Computed values

ordered Hf0.5Ti0.5ZrNiSi3 [Cm, no. 8] | HSE | computed band gap: 0.00 eV
double perovskite lanthanum zinc titanate, (0 1 0) surface, thickness t = 8.4 Å | r²SCAN | computed band gap: 3.40 eV; vs measured: bulk La2ZnTiO6 (P21/c): band gap = 3.9 eV (powder, diffuse reflectance)
hexagonal Gd2O2S [P-3m1], (11-20) surface, 3.8 Å film | HSE03 | computed band gap: 3.39 eV; vs measured: bulk Gd2O2S (P-3m1): optical gap = 4.6 eV (roughly, at an unstated temperature)
intermetallic ScCoRhSn [Pmmm, no. 47] | r²SCAN+rVV10 | computed band gap: 0.00 eV
Y3Sc3C2 (yttrium scandium carbide) [C2, no. 5] | LDA | computed band gap: 0.00 eV
V4C2PS [P-6m2], (11-20) surface, 4.6 Å film | PBEsol+DMFT | computed band gap: 0.00 eV
intermetallic MnPdPt4 [C2/m, no. 12] | PBEsol+DMFT (remark: not the ground state) | computed band gap: 0.00 eV
intermetallic Sr3Ca4Zn [P4/mmm, no. 123], (1 1 0) surface, thickness t = 13.7 Å | GGA-PBEsol | computed band gap: 0.00 eV
TaGe (tantalum germanide) [F-43m, no. 216] | HSE12s | computed band gap: 0.00 eV
CuBiSF2 [Cmcm], (100) surface, 7.7 Å film | HSEsol | computed band gap: 3.40 eV
Mg3RhGa2 [Immm] | HISS | computed band gap: 0.00 eV
CaZn2AlSi [I-4m2], (100) surface, 4.0 Å film | r²SCAN | computed band gap: 0.00 eV
Y3PtIn3Sn2, (10-10) film, about 13 Å thick (on the ordered crystal's own axes) | HSE | computed band gap: 0.00 eV
LiNi2Si [Fm-3m], (110) surface, 9.7 Å film | HISS | computed band gap: 0.00 eV
intermetallic Cu2InSn [Pmmn, no. 59], (1 0 0) surface, thickness t = 8.2 Å | HSE | computed band gap: 0.00 eV
NaSnF2Cl [P21/m], (001) surface, 7.7 Å film | HSE | computed band gap: 4.58 eV
TiRu3P2 (titanium ruthenium phosphide) [Pmc21, no. 26] | GGA-PBEsol | computed band gap: 0.00 eV
ordered Mg0.25Zn0.75S [Cm, no. 8], (0 1 0) surface, thickness t = 5.8 Å | SG4 | computed band gap: 2.87 eV; vs measured: Mg0.25Zn0.75S (alloy, P63mc): band gap = 3.95 eV (film, 300 K, optical transmission)
intermetallic Sc4CoNi3 [P4/mmm, no. 123], (1 1 0) surface, thickness t = 8.8 Å | HSE | computed band gap: 0.00 eV
CuAu-type copper indium diselenide | B3LYP | computed band gap: 1.03 eV; vs measured: CuInSe2 (chalcopyrite, I-42d): band gap = 1.04 eV (300 K)
Ag2CoIrTe4 (silver cobalt iridium telluride) [P2/m, no. 10] | GGA-PBEsol | computed band gap: 0.00 eV
Zr5C4 [R-3m] | HSE | computed band gap: 0.00 eV
LaYIrGa [Amm2] | HSE | computed band gap: 0.00 eV
YbNi2Ge2 [I4/mmm], (100) surface, 8.0 Å film | HSE | computed band gap: 0.00 eV; vs measured: bulk YbNi2Ge2 (I4/mmm): band gap = 0 eV (a metal, no gap)
ScNi2Ge3 [I4/mmm] | HSE | computed band gap: 0.00 eV
Hf3Nb3SnSi (hafnium niobium tin silicide) [R-3, no. 148] | r²SCAN | computed band gap: 0.00 eV
ordered Cd0.5Zn0.5O [Pna21, no. 33], (0 1 0) surface, thickness t = 10.3 Å | r²SCAN | computed band gap: 1.01 eV
Sc4SbBi3 [P2/c], (110) surface, 10.6 Å film | LDA | computed band gap: 0.00 eV
ScPd2Ga [P63/mmc], (10-10) surface, 11.1 Å film | r²SCAN+D3(BJ) | computed band gap: 0.00 eV
NiSiSe [Pca21], (010) surface, 11.4 Å film | HISS | computed band gap: 0.70 eV
intermetallic FePd2Cu [P4/mmm, no. 123], (1 1 0) surface, thickness t = 7.7 Å | HSE | computed band gap: 0.00 eV
intermetallic Pt2PdNi6 [P42/mnm, no. 136], (1 0 0) surface, thickness t = 15.3 Å | optPBE-vdW | computed band gap: 0.00 eV